Simulation summary

When orthorhombic zinc germanium nitride (010) (Pna21) (9.6 Å thick) is calculated with PBEsol+D3, the calculated smallest direct gap is 1.696 eV. As measured, bulk ZnGeN2 (orthorhombic, Pna21) has a band gap of 3.3 eV (direct). When M'-yttrium tantalate (010) (16.3 Å thick) is calculated with PBE, the electron affinity (EA) is 3.51 eV. When ordered Sb2Se1.25S1.75 (Pm) is calculated with r²SCAN+rVV10, the directional harmonic mean hole mass ⟨1/m_h*⟩⁻¹ is 0.674 m_0. When Al2InNP2 (Pm) is calculated with MACE-MPA-0 (machine-learned potential), the arithmetic mean of the Voigt and Reuss shear moduli is 37.68 GPa, the E_Hill is 99.50 GPa, the maximum zone-centre vibrational frequency of the computational cell is 585.9 1/cm, the alloy formation enthalpy from the Pm parent compounds In3NP2 and Al3NP2 is 36.12 meV atom⁻¹, the Poisson's ratio ν_H in the Hill approximation is 0.320 and the empirical-model Hv is 5.690 GPa. We ran PBE on Au_Cd in greenockite (cadmium sulfide) (biaxial ε_∥ = -0.8% on (0001), doping level 1/18) and found that its cell length a is 4.167 Å, its c is 6.870 Å and its atomic volume change ΔΩ/Ω_0 is -0.199 %. We ran PET-OMat-S (machine-learned potential) on NiIn2 (I4/mcm) and found that its cell volume per atom is 19.0 Å^3/atom. When InGaS2 (P63mc) is calculated with LDA, the m_e* is 0.14 m_0. We ran PBE on neutral Va_Si in TaSiC2 (P3m1) (periodic cell with 36 atoms) and found that its average outward breathing displacement of the defect's nearest neighbours is 0.402 Å and its max. displacement of host atoms is 0.421 Å. We ran r2SCAN on the (110) surface of SC16 GaAs (Pa-3) (4.9 Å film) (remark: doubtful: the cells may differ in a second way, such as a distortion that only some of them made, so their differences needn't come from the stated change) and found that its electron affinity (EA) is 4.31 eV. When GaAs (F-43m) is measured, the electron affinity is 4.07 eV (single crystal, (110) face, photoelectric threshold minus gap). When a slab model of the (110) surface of lithium iodide (around 10 angstroms thick, outermost lithium swapped out for silver) is calculated with LDA, the calculated energy gap is 1.59 eV. When a two-dimensional structure of α-germanium monosulfide (2 layers thick) is calculated with rVV10, the E_vac − E_VBM is 5.12 eV. When GeS (orthorhombic (GeS-type, Pnma)) is measured, the ionisation energy is 5.7 eV (photoemission). When neutral Va_Si (next to 3 Si and 1 Sn) in ordered Sn0.25Si0.75 (R3m) (28-atom supercell, Sn-rich conditions) is calculated with r2SCAN (remark: doubtful: it includes the strain energy of another functional's geometry), the formation energy is 2.28 eV. When FeCoB2 (010) (Pmc21) (7.8 Å thick) is calculated with PBEsol, the electron work function is 4.78 eV. We ran PBE+D3(BJ) on neutral Va_Mo in ordered Mo0.5W0.5S2 (P-6m2) (relative to the pure elements, supercell of 24 atoms) and found that its formation energy is 6.92 eV. When the (100) surface of NdRh2Si2 (I4/mmm) (6.0 Å film) is calculated with PBE, the density of states within about 0.2 eV of the Fermi energy is 0.656 states/eV per atom. When zinc sulfide (001) (P42/mnm) (3.8 Å thick) is calculated with r2SCAN, the surface energy γ is 0.50 J/m^2. When SnGeSi6O16 (C2) is calculated with PBEsol, the alloy formation enthalpy from the C2 parent compounds GeSi3O8 and SnSi3O8 is 0.663 meV atom⁻¹. We ran PBEsol+D3(BJ) on zinc-blende cadmium selenide (110) (F-43m) (4.3 Å thick) (remark: doubtful: it includes the strain energy of another functional's geometry) and found that its surface energy γ is 0.49 J/m^2. When FeSi-type rhodium germanide (001) (7.3 Å thick) is calculated with PBEsol, the surface energy γ is 1.34 J/m^2. When a neutral Se vacancy (site 3 of 4) in In3GaSe4 (P3m1) (32-atom cell, from the pure elements) is calculated with LDA (remark: doubtful: it includes the strain energy of another functional's geometry), the formation energy is 2.33 eV. When α-cobalt is calculated with PBE, the density of states within about 0.2 eV of the Fermi energy is 0.884 states/eV per atom, the spin polarisation near the Fermi level is -66.06 % and the largest local spin magnetic moment μ_spin is 1.723 μB. In the lab, it shows an ordered moment of 1.71 μB (powder, for Co). We ran PBE on the (11-20) surface of WC-type MoN (P-6m2) (4.3 Å film) and found that its surface energy γ is 1.97 J/m^2. When InGaTe2 (Pm) is calculated with PBE+D3(BJ), the cell volume per atom is 32.2 Å^3/atom. We ran r2SCAN on cuprite cuprous oxide (111) (7.3 Å thick) and found that its calculated energy gap is 0.81 eV. As measured, bulk Cu2O (Pn-3m) has a band gap of 2.17 eV (300 K, direct).